Computed values

Bi3FeO (space group Pm-3m) was studied in DFT-r2SCAN (remark: not the ground state), where its largest single-site spin moment (m$_{max}$) equals 3.264 Bohr magnetons.
Within rSCAN, LiScTe$_2$ (space group #164) is found to have a m$_h$* (harmonic average over directions) of 0.289 mₑ.
Experimentally, TiCo2Al (Fm-3m) has a = 5.847 Å. Within DFT-PBEsol, L21 TiCo$_2$Al is found to have a lattice constant a of 5.758 Å, a ρ of 6.704 g/cm^3 and a nearest-neighbor distance averaged over all atoms of 2.493 Å.
Within MS1, RbPBr$_6$ (space group #12) (+1.5% biaxial strain parallel to (001)) is found to have a strain energy of 0.239 meV atom⁻¹ and a half-trace of the in-plane stress tensor (compression negative) of 0.118 GPa.
Within DFT-PBEsol, Ga$_2$GeS (space group #122) (remark: without LO-TO splitting) is found to have a highest-frequency Γ mode without LO–TO splitting of 291 cm⁻¹.
MgPd$_2$In (space group #225) was studied in DFT-HSE06, where its softest optical mode frequency at q = 0 (negative if unstable) equals 103.8 cm⁻¹.
Mg4Rh3Ni (space group R-3m) was studied in PET-OMat-S (machine-learned potential), where its bulk elastic modulus equals 108 GPa.
Within TASK, In$_4$NPAs$_2$ (space group #82) is found to have an electron band mass of 0.04 mₑ.
Within PBEsol+D4, BaLaNO (space group #160) (remark: doubtful: the cell's symmetry or starting geometry may have kept it from a lower structure) is found to have a theoretical lowest direct band-gap energy E$_{dir}$ of 0.812 eV.
In experiments on Nb3Rh (Pm-3n), the volume is 16.73 Å³/atom (diffraction). Nb3Rh (space group Pm-3n) was studied in optPBE-vdW, where its cell volume per atom equals 17.3 Å^3/atom.
TaW$_2$Nb (space group #71) was studied in DFT-HSE06, where its theoretical bandgap energy equals 0.00 eV.
InAl$_4$PSb$_4$ (space group #82) was studied in BEEF-vdW, where its m$_h$* (harmonic average over directions) equals 0.187 mₑ.
Within HISS, CdZn$_2$Se$_3$ (space group #44) is found to have a theoretical lowest direct band-gap energy E$_{dir}$ of 2.386 eV.
TiSiC$_2$ (space group #156) (under 6 GPa) was studied in DFT-r2SCAN (remark: without LO-TO splitting), where its highest-frequency Γ mode without LO–TO splitting equals 771 cm⁻¹.
Within r2SCAN+D3(BJ), Ti$_2$AlN (space group #160) is found to have a cell volume per atom of 12.9 Å^3/atom.
Within mTASK, LuTi$_2$TaO$_8$ (space group #119) is found to have an electron band mass of 1.01 mₑ.